Computed values

| Compound | Symmetry | System | lab value | Functional | Remark | Result |
|---|---|---|---|---|---|---|
| trinickel boride (Ni₃B) | Pnma, orthorhombic | (210) face, spin polarisation off | - | DFT-r2SCAN | - | surface energy 2.82 J m-2 |
| antimony triazide (Sb(N₃)₃) | R3̄, rhombohedral | (101̄4) face | - | r2SCAN+rVV10 | - | surface energy 0.20 J m-2 |
| InGaTe3 | Cc | - | - | r2SCAN+rVV10 | - | cell volume per atom 33.7 Å3/atom |
| Rh₄SrSb₁₂ | Im3̄, cubic | - | - | DFT-r2SCAN | - | formation energy -0.50 eV atom⁻¹ |
| NiCoHf | Imma, orthorhombic | - | - | DFT-r2SCAN | the magnetic order is undecided | maximum magnetic moment on an individual atom 1.33 Bohr magnetons; magnetisation μ_0M 0.00 T; abs((N_↑ − N_↓)/(N_↑ + N_↓)) at E_F 0.00 %; E(lowest non-FM order) − E(FM) -2 meV per magnetic atom |
| perovskite gadolinium chromite | - | - | - | DFT-r2SCAN | - | formation energy -3.15 eV atom⁻¹ |
| K2In2B2P4O16(OH)2 | P-1 | - | - | DFT-r2SCAN | - | formation energy -2.30 eV atom⁻¹ |
| Hf2TaGe2 | P4/mbm | - | - | DFT-r2SCAN | - | formation energy -0.70 eV atom⁻¹ |
| Ga5SnSb3Te | P1 | (203) surface | - | r2SCAN+rVV10 | - | surface energy 0.67 J m-2 |
| AuZr₂Sb₃ | P4̄m2, tetragonal | - | - | DFT-r2SCAN | - | density 8.91 g/cm^3; energy relative to competing phases 21 meV atom⁻¹; cohesive energy 4.36 eV atom⁻¹; D(E_F) 0.49 per eV per atom |
| SnMg₂GeP₄ | I4̄, tetragonal | - | - | DFT-HSE06 | - | net spin moment 0.00 μB/atom |
| InZn₂AgTe₄ | I4̄, tetragonal | - | - | G0W0 with spin-orbit coupling | - | computed E_g 1.24 eV |
| gallium vanadate (GaVO₄) | I4̄, tetragonal | - | - | DFT-r2SCAN | - | hole polaron level above the VBM 1.66 eV; E_ST (hole) 0.73 eV; O-centered hole polaron level depth 1.66 eV |
| stannite-type SnHgCu₂Te₄ | - | - | - | DFT-PBEsol | - | bulk modulus 51 GPa |
| AuCa₂P | P2₁/m, monoclinic | - | - | r2SCAN+rVV10 | - | net spin moment 0.00 μB/atom |
| Cd15Be8AuO24 | P1 | - | - | DFT-r2SCAN | - | elastic shear modulus 41 GPa; E-modulus 111 GPa |
| Bi₂Ca₃Te₆ | R3̄m, rhombohedral | - | - | DFT-r2SCAN | - | elastic shear modulus 17 GPa; E-modulus 41 GPa |
| orthorhombic barium disilicide | Pnma, orthorhombic | - | band gap 1.3 eV | DD-RSH-CAM with spin-orbit coupling | - | computed E_g 1.26 eV |
| CrSi₃₁O₆₄ | C2, monoclinic | - | - | DFT-r2SCAN | the magnetic order is undecided | maximum magnetic moment on an individual atom 1.49 Bohr magnetons; magnetisation μ_0M 0.02 T |
| tin sesquioxide (Sn₂O₃) | P2₁/c, monoclinic | - | - | DFT-r2SCAN | - | density 6.16 g/cm^3; energy relative to competing phases 8 meV atom⁻¹; cohesive energy 4.64 eV atom⁻¹ |
| Zn₃Pt₂La₃ | Cmcm, orthorhombic | - | - | DFT-r2SCAN | - | formation energy -0.80 eV atom⁻¹ |
| VCuRb₂S₄ | Fddd, orthorhombic | - | - | a fit to the RPA's screening (on r2SCAN's bands) | - | inverse range of the dielectric screening 1.21 Å⁻¹ |
| PdGe₆₄ | R3̄m, rhombohedral | - | - | DFT-r2SCAN | - | formation energy 0.02 eV atom⁻¹ |
| Hf2Al4C5 | R-3m | interstitial Cl | - | DFT-r2SCAN | - | Cl-induced change in net cell magnetic moment (one atom added) 0.00 Bohr magnetons |
| potassium gadolinium tungstate (KGdW₂O₈) | C2/c, monoclinic | (110) face | - | r2SCAN+U | - | adsorption energy of atomic hydrogen on a surface anion 0.31 eV |
| Nb6Ni16Ge7 | Fm-3m | - | - | DFT-r2SCAN | - | cell volume per atom 12.6 Å3/atom |
| Mn₈Ba₈O₂₃ | Amm2, orthorhombic | neutral point defect V_O, at the O-rich extreme | - | r2SCAN+U | - | defect formation energy 2.72 eV |
| naquite (iron monosilicide) | - | - | band gap 0.06 eV (B20 cubic chiral, single crystal, electrical resistivity) | HISS | - | computed electronic band gap at the HISS level 0.00 eV |
| TaTiGaO₆ | P4₂nm, tetragonal | - | - | DFT-HSE06 | - | computed E_g 3.52 eV |
| cubic lead zirconate | Pm3̄m, cubic | - | - | B3LYP | - | computed E_g 3.93 eV |
| ordered Mg₀.₅Zn₀.₅Te(010) | Pmn2₁, orthorhombic | - | - | DD-RSH-CAM, as a correction to r2SCAN+rVV10 | - | DD-RSH-CAM electron affinity 3.09 eV; E_vac − E_VBM (DD-RSH-CAM, lowest-energy surface) 6.37 eV |
| Ni₃Zn₂SbO₈(011̄2) | R3̄m, rhombohedral | - | - | RPBE | - | DFT-RPBE adsorption energy E_ads of H -1.039 eV; RPBE E_ad(CO) -0.31 eV; ΔE_H* − ΔE_CO* from RPBE -0.73 eV |